DFT results

Formula & Space group & Case & Functional & Remark & Result & experiment \\
\hline
Co$_3$CdGe$_2$ & P6/mmm & - & PBEsol & - & min. optical phonon freq. at Γ (imag. as negative) 54.57 1/cm & - \\
CsScSSe & R3m & - & PBEsol & without LO-TO splitting & highest optical phonon frequency at Γ 299 1/cm & - \\
Ge$_2$SeTe & R3m & uniaxially strained by +3% along [1$\bar{1}$00] & LAK & - & computed E$_g$ (direct) 1.203 eV & - \\
Ga$_4$HgZnAg$_2$La$_2$ & C222 & - & r2SCAN+SOC & - & ΔH$_f$ -0.53 eV per atom & - \\
Ba2CdIn & Fm-3m & - & LDA & - & cell volume per atom 34.5 Å^3/atom & - \\
AlCsSeS & Ama2 & - & vdW-DF-cx & - & computed E$_g$ 2.96 eV & - \\
SnZrTe$_4$ & I$\bar{4}$ & - & r²SCAN & doubtful & static relative permittivity 13.9 & - \\
In$_4$AlGaP$_2$As$_4$ & Cm, monoclinic & ε$_{biax}$ = -0.75% in the (001) plane & PBEsol & - & min. optical phonon freq. at Γ (imag. as negative) 40.11 1/cm & - \\
ZrPd3Au2 & Cmmm & +1% biaxial strain in the (001) plane & EAM (force field) & - & min. optical phonon freq. at Γ (imag. as negative) 72.61 1/cm & - \\
Ga$_2$LaMg & P4/mmm & - & MACE-MPA-0 (machine-learned potential) & - & second-order elastic constant C$_{44}$ 38.67 GPa; Poisson's ratio (Hill) 0.244; speed of sound (longitudinal, polycrystalline) 4.157 km/s; transverse elastic wave velocity in the polycrystal 2.420 km/s; Θ$_D$ (elastic) 278.0 K & - \\
AlZr$_2$Mg & P4/mmm & - & r²SCAN & - & unit-cell parameter a 3.014 Å; cell length c 9.179 Å; D$_{calc}$ 4.654 g/cm³; average distance from each atom to its closest neighbor 2.955 Å & - \\
V$_2$Ba$_3$O$_8$ & R$\bar{3}$m & - & r2SCAN+D3(BJ) & - & cell volume per atom 15.7 Å^3/atom & volume = 15.88 Å³/atom (diffraction) \\
H$_5$NBr$_2$ & Imm2 & - & rVV10 & - & cell volume per atom 15.8 Å^3/atom & - \\
ScGaAl2N4 & P-42m & - & SCAN & - & direction-averaged hole mass m$_h$ (harmonic mean) 2.348 mₑ & - \\
chalcopyrite InCuTe$_2$ & - & (110) biaxial strain, ε$_∥$ = -1.5%, ε$_⊥$ = 0 & PBEsol & - & E$_{strained}$ − E$_{unstrained}$ 5.085 meV/atom; average in-plane stress (σ$_{xx}$ + σ$_{yy}$)/2 (tensile > 0) -1.905 GPa & - \\
Si$_2$SnGe & Fmm2 & - & r²SCAN & - & ω$_{max}$(Γ) of the simulation cell 456.6 1/cm & - \\